DFT results

## Cu2BeGeS4 [I-42m]
r²SCAN results
remark: without LO-TO splitting
highest zone-center phonon: 546 cm-1

## La$_{3}$YSc$_{4}$O$_{12}$ [Pm, no. 6]
r²SCAN results
remark: without LO-TO splitting
highest zone-center phonon: 668 cm-1

## Ta$_{2}$Ni$_{3}$S$_{8}$ [Pbam, no. 55]
r²SCAN results
remark: without LO-TO splitting
highest zone-center phonon: 416 cm-1

## NaGaSiO$_{4}$ [P6$_{3}$, no. 173]
r²SCAN results
remark: without LO-TO splitting
highest zone-center phonon: 1030 cm-1

## Ba$_{3}$EuTa$_{2}$O$_{9}$ [P$\bar{3}$m1, no. 164]
r²SCAN results
remark: has imaginary modes; without LO-TO splitting
highest zone-center phonon: 782 cm-1

## calcium pyroniobate [P$\bar{1}$, no. 2]
r²SCAN results
remark: without LO-TO splitting
highest zone-center phonon: 867 cm-1

## YAuS2 [P63/mmc]
r2SCAN+rVV10 results
remark: has imaginary modes; without LO-TO splitting
highest zone-center phonon: 409 cm-1

## BaCa$_{2}$Ti$_{2}$O$_{7}$ [I4/mmm, no. 139]
r²SCAN results
remark: has imaginary modes; without LO-TO splitting
highest zone-center phonon: 703 cm-1

## zinc metaphosphate [Cc, no. 9]
r²SCAN results
remark: without LO-TO splitting
highest zone-center phonon: 1325 cm-1

## Ag$_{2}$CdSnTe$_{4}$ [I$\bar{4}$2m, no. 121]
r2SCAN+rVV10 results
remark: without LO-TO splitting
highest zone-center phonon: 186 cm-1

## Sn2SeS3 [Pm]
r2SCAN+rVV10 results
remark: without LO-TO splitting
highest zone-center phonon: 330 cm-1

## disodium hexatitanate [C2/m, no. 12]
r²SCAN results
remark: without LO-TO splitting
highest zone-center phonon: 957 cm-1

## tetragonal potassium hexachlorostannate(IV) [P4/mnc, no. 128]
r2SCAN+rVV10 results
remark: has imaginary modes; without LO-TO splitting
highest zone-center phonon: 315 cm-1
experiment: K2SnCl6 (Fm-3m): highest zone-centre phonon = 322 cm⁻¹ (powder, Raman spectroscopy)

## Ca5Zr3F22 [P21212]
r²SCAN results
remark: without LO-TO splitting
highest zone-center phonon: 589 cm-1

## Sc2AlVO6 [R3]
r2SCAN+U results
remark: without LO-TO splitting
highest zone-center phonon: 694 cm-1

## SrBiAlS$_{4}$ [P2$_{1}$/m, no. 11]
r2SCAN+rVV10 results
remark: has imaginary modes; without LO-TO splitting
highest zone-center phonon: 490 cm-1

## Na2CrF4 [P21/c]
r2SCAN+U results
remark: without LO-TO splitting
highest zone-center phonon: 522 cm-1

## MgBeTe$_{2}$ [I$\bar{4}$2d, no. 122]
r2SCAN+rVV10 results
remark: without LO-TO splitting
highest zone-center phonon: 456 cm-1

## Cs$_{2}$MnSe$_{2}$ [Ibam, no. 72]
r2SCAN+rVV10 results
remark: without LO-TO splitting
highest zone-center phonon: 226 cm-1

## IrTe$_{6}$I$_{3}$ [R$\bar{3}$c, no. 167]
r2SCAN+rVV10 results
remark: without LO-TO splitting
highest zone-center phonon: 174 cm-1

## SrSiTeO$_{6}$ [P312, no. 149]
r²SCAN results
remark: without LO-TO splitting
highest zone-center phonon: 754 cm-1

## ZnInAlTe$_{3}$Se [P1, no. 1]
r2SCAN+rVV10 results
remark: without LO-TO splitting
highest zone-center phonon: 337 cm-1

## (NH$_{4}$)$_{2}$Cu(PO$_{3}$F)$_{2}$·2H$_{2}$O [C2/m, no. 12]
r2SCAN+rVV10 results
remark: has imaginary modes; without LO-TO splitting
highest zone-center phonon: 3573 cm-1

## AgBiOS [P4/nmm, no. 129]
r²SCAN results
remark: has imaginary modes; without LO-TO splitting
highest zone-center phonon: 442 cm-1